Computed values

ZrTiSe₄ (P2/m), atomically thin sheet, layer count 1 by PBE+D3(BJ) → cleavage energy 0.51 J/m²
MoCrAl(110) (I4mm), t_film = 10.8 Å by PBE+rVV10L (remark: doubtful) → density of states within about 0.2 eV of the Fermi level 0.861 states/eV per atom
HPbOBr (Pnma), (100) surface, 3.6 Å film by HSE06@PBE → calculated band gap 3.59 eV
Ba₂AgSb (Fm3̄m) by revPBE+D3(BJ) (remark: doubtful: it includes the strain energy of another functional's geometry) → energy of formation -0.66 eV per atom
CdZn₃S₄ (P3m1), neutral cadmium vacancy defect, 32-atom host supercell by PBEsol → calculated widest gap near the Fermi level 1.707 eV, calculated gap between filled and empty levels 0.000 eV [lab value: Cd0.25Zn0.75S (alloy, P63mc): band gap 3.2 eV (film, optical absorption)]
Sr₆AlGaN₆ (P6̄), neutral nitrogen vacancy defect (next to 1 Ga), 28-atom host supercell by PBE+D3(BJ) (remark: doubtful) → net spin moment of the cell 0.000 μB, largest spin moment on one atom 0.000 μB
Al2InGa3Sb6 (P31m) by PBEsol → energy of formation -0.10 eV per atom
zirconium monoarsenide (Fm3̄m), neutral zirconium self-interstitial, 32-atom host supercell by LDA → largest shift of a host atom 0.431 Å
WSeTe (P3̄m1), atomically thin sheet, 3L by PBE+D3(BJ) → cleavage energy 0.64 J/m²
Ga₂AlAs₂Sb (Cm) by PET-OMat-S (machine-learned potential) (remark: without LO-TO splitting) → top optical phonon 338 cm⁻¹
CaMgS₂(101̄0) (R3̄m), t_film = 6.7 Å by WC (remark: doubtful: it includes the strain energy of another functional's geometry) → surface energy 1.00 J/m²
GaAl3B2N6 (Cm), neutral N vacancy (site 6 of 6), 36-atom cell, from the pure elements by PET-OMat-S+D3(BJ) (machine-learned potential) → defect formation energy 4.63 eV
Hf₃SSe₃Te₂ (Cm), atomically thin sheet, layer count 1 by PBE+D3(BJ) → mean distance to the nearest neighbour 2.662 Å, height between the outermost atoms 3.803 Å, lattice constant a 3.720 Å, lattice constant b 19.61 Å
MnSnCl₆ (R3) by rev-vdW-DF2 → net moment 0.62 μB per atom
wurtzite indium nitride(112̄0), t_film = 5.3 Å by PBE → electron affinity 4.77 eV [lab value: InN (P63mc): electron affinity 5.7 eV]
orthorhombic NiGe (Pnma), (100) surface, 10.8 Å film by PBE → work function 4.62 eV
Fe₂CoNi(110) (P4/mmm), t_film = 4.1 Å by AM05 (remark: doubtful: it includes the strain energy of another functional's geometry) → surface energy 2.60 J/m²
rock-salt tin antimonide(110) (Fm3̄m), t_film = 17.2 Å by PBEsol → density of states within about 0.2 eV of the Fermi level 0.526 states/eV per atom
Pt₂Pd₂GeSi₃ (Pm) by PBEsol → energy of formation -0.64 eV per atom
Sb2Te3 (R-3m), sheet, 2 layers by PBE+D3(BJ) → electron affinity 4.25 eV
zinc-blende InAs (F-43m), neutral In vacancy, 32-atom cell by PBEsol (remark: doubtful) → net spin moment of the cell 0.340 μB, largest spin moment on one atom 0.017 μB
MoSeTe (P-3m1) by LDA → hole mass (harmonic mean over directions) 1.195 m_e
ilmenite-type sodium niobate(101̄1), t_film = 17.9 Å by HSE03 → ionization potential 7.47 eV
NbNO (C2/m) by MACE-MPA-0+D3(BJ) (machine-learned potential) → energy of formation -1.72 eV per atom
KMgAs (P63mc), (11-20) surface, 4.5 Å film by PBEsol → mean distance to the nearest neighbour 2.697 Å, distance between the film's outermost nuclei 4.812 Å, shortest distance between two atoms 2.476 Å
hcp osmium by r2SCAN → lattice constant a 2.737 Å, lattice constant c 4.320 Å [lab value: a = 2.74, c = 4.33 Å (hexagonal)]
L12 AgPd₃ by PET-MAD-S 1.6 (machine-learned potential) → elastic Debye temperature 261.8 K
thortveitite (scandium disilicate), (110) facet, t_film = 10.3 Å by LDA → ionization potential 7.50 eV
AuCuSn₈(010) (C222), t_film = 5.9 Å by PBE → surface energy 0.27 J/m²
CoFe (P-6m2) by SevenNet-0 (machine-learned potential) → volume 11.3 Å³ per atom [lab value: CoFe (Pm-3m): volume 11.66 Å³/atom (diffraction)]
CaZn₂Sb₂, (101̄1)-oriented film, approximately 14 Å thick, with Cd on the outermost Zn sites by PBE → mean distance to the nearest neighbour 2.789 Å, height between the outermost atoms 11.52 Å, distance from a replaced site to the nearest atom of the rest of the film 2.735 Å
Sr4TeSe3 (Pm-3m) by PBEsol → bulk modulus 42 GPa